wurtzite LiI | r²SCAN | unit cell dimension a 4.528 Å | lattice constant c 7.369 Å | ρ_calc 3.397 g/cm^3 | average nearest-neighbor distance ⟨d_NN⟩ 2.769 Å | shortest center-to-vertex distance in the I coordination polyhedron 2.769 Å | largest I–ligand distance in the first coordination shell 2.773 Å [lab value: LiI (Fm-3m): density 4.01 g/cm³ (initial density of shock-compression sample); LiI (P63mc): a = 4.514, c = 7.311 Å (film, X-ray diffraction)]
ZrLi2N2 (P-3m1) | GGA-PBEsol | unit cell dimension a 3.259 Å | lattice constant c 5.418 Å | ρ_calc 4.435 g/cm^3 | average nearest-neighbor distance ⟨d_NN⟩ 2.104 Å | shortest center-to-vertex distance in the N coordination polyhedron 2.072 Å | largest N–ligand distance in the first coordination shell 2.235 Å [lab value: a = 3.282, c = 5.46 Å]
beta-brass (ZnCu), (111) plane strained biaxially by +2% | GGA-PBEsol | unit cell dimension a 2.938 Å | ρ_calc 8.446 g/cm^3 | average nearest-neighbor distance ⟨d_NN⟩ 2.493 Å | shortest center-to-vertex distance in the Zn coordination polyhedron 2.493 Å | largest Zn–ligand distance in the first coordination shell 2.562 Å | strain perpendicular to the (111) plane -1.075 % [lab value: unstrained ZnCu (zhanghengite, Pm-3m): density 8.32 g/cm³ (calculated from X-ray cell); unstrained ZnCu (β-brass, CsCl type, Pm-3m): a = 2.94 Å (298 K)]
Al2BAs3 (I-4m2), (110) plane strained biaxially by -1.5% | GGA-PBEsol | unit cell dimension a 3.766 Å | lattice constant c 16.37 Å | ρ_calc 4.143 g/cm^3 | average nearest-neighbor distance ⟨d_NN⟩ 2.290 Å | shortest center-to-vertex distance in the B coordination polyhedron 2.185 Å | largest B–ligand distance in the first coordination shell 2.185 Å
T2-Al2MgC2, uniaxial [11-20] strain of +1% | GGA-PBEsol | unit cell dimension a 3.374 Å | lattice constant c 5.765 Å | ρ_calc 2.969 g/cm^3 | average nearest-neighbor distance ⟨d_NN⟩ 2.097 Å | shortest center-to-vertex distance in the Mg coordination polyhedron 2.465 Å | largest Mg–ligand distance in the first coordination shell 2.813 Å [lab value: unstrained Al2MgC2 (P-3m1): a = 3.377, c = 5.817 Å (298 K, diffraction)]
wurtzite GaN (P63mc), uniaxial [0001] strain of -2% | GGA-PBEsol | unit cell dimension a 3.196 Å | lattice constant c 5.082 Å | ρ_calc 6.186 g/cm^3 | average nearest-neighbor distance ⟨d_NN⟩ 1.936 Å | shortest center-to-vertex distance in the N coordination polyhedron 1.936 Å | largest N–ligand distance in the first coordination shell 1.942 Å [lab value: GaN (wurtzite, P63mc): a = 3.189, c = 5.186 Å (single crystal, 5e+19 carriers per cm³, 298 K, platelets grown at high pressure, high free-electron concentration, X-ray diffraction); unstrained GaN (P63mc): density 6.1 g/cm³ (298 K)]
NbTaC2 (P-3m1) | GGA-PBEsol | unit cell dimension a 3.111 Å | lattice constant c 5.521 Å | ρ_calc 10.69 g/cm^3 | average nearest-neighbor distance ⟨d_NN⟩ 2.258 Å
calcite-type ScBO3 (R-3c) | GGA-PBEsol | unit cell dimension a 4.765 Å | lattice constant c 15.22 Å | ρ_calc 3.455 g/cm^3 | average nearest-neighbor distance ⟨d_NN⟩ 1.531 Å [lab value: a = 4.754, c = 15.277 Å (powder, X-ray diffraction at ambient conditions), density 3.45 g/cm³ (calcite type)]
ZnTe (F-43m), -0.5% biaxial strain in the (111) plane | GGA-PBEsol | unit cell dimension a 6.052 Å | ρ_calc 5.783 g/cm^3 | average nearest-neighbor distance ⟨d_NN⟩ 2.619 Å | shortest center-to-vertex distance in the Zn coordination polyhedron 2.619 Å | largest Zn–ligand distance in the first coordination shell 2.625 Å | strain perpendicular to the (111) plane 0.385 % [lab value: unstrained ZnTe (zincblende, F-43m): a = 6.101 Å (298 K), density 5.7 g/cm³]
CrB-type NiB | GGA-PBEsol | unit cell dimension a 2.894 Å | lattice constant b 7.302 Å | lattice constant c 2.968 Å | ρ_calc 7.360 g/cm^3 | average nearest-neighbor distance ⟨d_NN⟩ 1.934 Å | shortest center-to-vertex distance in the Ni coordination polyhedron 2.081 Å [lab value: a = 2.925, b = 7.396, c = 2.966 Å (diffraction, on the paper's own axes), density 7.13 g/cm³ (CrB type)]
Na (Im-3m), at 4 GPa | GGA-PBEsol | unit cell dimension a 3.784 Å | ρ_calc 1.409 g/cm^3 | average nearest-neighbor distance ⟨d_NN⟩ 3.277 Å | shortest center-to-vertex distance in the Na coordination polyhedron 3.277 Å | largest Na–ligand distance in the first coordination shell 3.277 Å | relative volume change -25.59 % [lab value: Na (Im-3m) at ambient pressure: density 970 kg/m³ (at STP); Na (bcc, Im-3m) at ambient pressure: a = 4.24 Å]
rhombohedral Bi (R-3m), under 4 GPa | GGA-PBEsol | unit cell dimension a 4.446 Å | lattice constant c 11.13 Å | ρ_calc 10.93 g/cm^3 | average nearest-neighbor distance ⟨d_NN⟩ 3.047 Å | shortest center-to-vertex distance in the Bi coordination polyhedron 3.047 Å | largest Bi–ligand distance in the first coordination shell 3.297 Å [lab value: Bi (hex, R-3m) at ambient pressure: a = 4.546, c = 11.86 Å; Bi (rhombohedral, R-3m) at ambient pressure: density 9.78 g/cm³ (293 K)]
NiCu2Al (F-43m) | GGA-PBEsol | unit cell dimension a 5.695 Å | ρ_calc 7.650 g/cm^3 | average nearest-neighbor distance ⟨d_NN⟩ 2.466 Å
antifluorite Na2O | GGA-PBEsol | unit cell dimension a 5.540 Å | ρ_calc 2.421 g/cm^3 | average nearest-neighbor distance ⟨d_NN⟩ 2.399 Å | shortest center-to-vertex distance in the Na coordination polyhedron 2.399 Å | largest Na–ligand distance in the first coordination shell 2.399 Å [lab value: a = 5.55 Å (295 K), density 2.36 g/cm³]
zinc-blende HgSe (F-43m) | GGA-PBEsol | unit cell dimension a 6.139 Å | ρ_calc 8.028 g/cm^3 | average nearest-neighbor distance ⟨d_NN⟩ 2.658 Å | mean interatomic distance between mercury and its 4 nearest neighbouring atoms 2.658 Å [lab value: a = 6.084 Å (zincblende, 298 K), density 8.245 g/cm³ (298 K)]
w-InN | GGA-PBEsol | unit cell dimension a 3.531 Å | lattice constant c 5.703 Å | ρ_calc 6.947 g/cm^3 | average nearest-neighbor distance ⟨d_NN⟩ 2.152 Å [lab value: a = 3.545, c = 5.703 Å (wurtzite, 298 K), density 6.78 g/cm³ (wurtzite)]
3C-SiC (F-43m), at 4 GPa | GGA-PBEsol | unit cell dimension a 4.331 Å | ρ_calc 3.279 g/cm^3 | average nearest-neighbor distance ⟨d_NN⟩ 1.875 Å | shortest center-to-vertex distance in the Si coordination polyhedron 1.875 Å | largest Si–ligand distance in the first coordination shell 1.875 Å | relative volume change -1.727 % [lab value: SiC (3C, F-43m) at ambient pressure: density 3.211 g/cm³; SiC (β (fcc), F-43m) at ambient pressure: a = 4.359 Å]
TiSiC2 (P3m1), -1% uniaxial strain along [0001] | GGA-PBEsol | unit cell dimension a 3.250 Å | lattice constant c 5.006 Å | ρ_calc 3.625 g/cm^3 | average nearest-neighbor distance ⟨d_NN⟩ 1.911 Å | shortest center-to-vertex distance in the Ti coordination polyhedron 1.957 Å | largest Ti–ligand distance in the first coordination shell 2.107 Å
rock-salt RbCl | GGA-PBEsol | unit cell dimension a 6.541 Å | ρ_calc 2.870 g/cm^3 | average nearest-neighbor distance ⟨d_NN⟩ 3.270 Å | mean interatomic distance between rubidium and its 6 nearest neighbouring atoms 3.270 Å [lab value: a = 6.57 Å (NaCl structure), density 2.8 g/cm³ (halite type)]
TiPbO3 (P4mm), under 8 GPa | GGA-PBEsol | unit cell dimension a 3.856 Å | lattice constant c 3.920 Å | ρ_calc 8.636 g/cm^3 | average nearest-neighbor distance ⟨d_NN⟩ 2.019 Å | shortest center-to-vertex distance in the Pb coordination polyhedron 2.578 Å | largest Pb–ligand distance in the first coordination shell 2.734 Å [lab value: TiPbO3 (P4mm) at ambient pressure: density 7.9 g/cm³ (single crystal); TiPbO3 (tetragonal perovskite, P4mm) at ambient pressure: a = 3.902, c = 4.156 Å (single crystal, 298 K, neutron diffraction)]
Al2CoRu (P4/mmm) | GGA-PBEsol | unit cell dimension a 2.914 Å | lattice constant c 5.793 Å | ρ_calc 7.225 g/cm^3 | average nearest-neighbor distance ⟨d_NN⟩ 2.505 Å
zinc-blende GaSb, under 2 GPa | GGA-PBEsol | unit cell dimension a 6.040 Å | ρ_calc 5.773 g/cm^3 | average nearest-neighbor distance ⟨d_NN⟩ 2.615 Å | shortest center-to-vertex distance in the Sb coordination polyhedron 2.615 Å | largest Sb–ligand distance in the first coordination shell 2.615 Å | relative volume change -3.502 % [lab value: GaSb (cubic, F-43m) at ambient pressure: a = 6.09 Å (single crystal); GaSb (zincblende, F-43m) at ambient pressure: density 5.62 g/cm³]
L10 ZnNi | GGA-PBEsol | unit cell dimension a 2.668 Å | lattice constant c 3.222 Å | ρ_calc 8.981 g/cm^3 | average nearest-neighbor distance ⟨d_NN⟩ 2.481 Å [lab value: a = 2.76, c = 3.22 Å (L1_0, small primitive tetragonal cell)]
LiAg (R-3m) | GGA-PBEsol | unit cell dimension a 4.389 Å | lattice constant c 5.390 Å | average nearest-neighbor distance ⟨d_NN⟩ 2.689 Å | mean interatomic distance between lithium and its 8 nearest neighbouring atoms 2.690 Å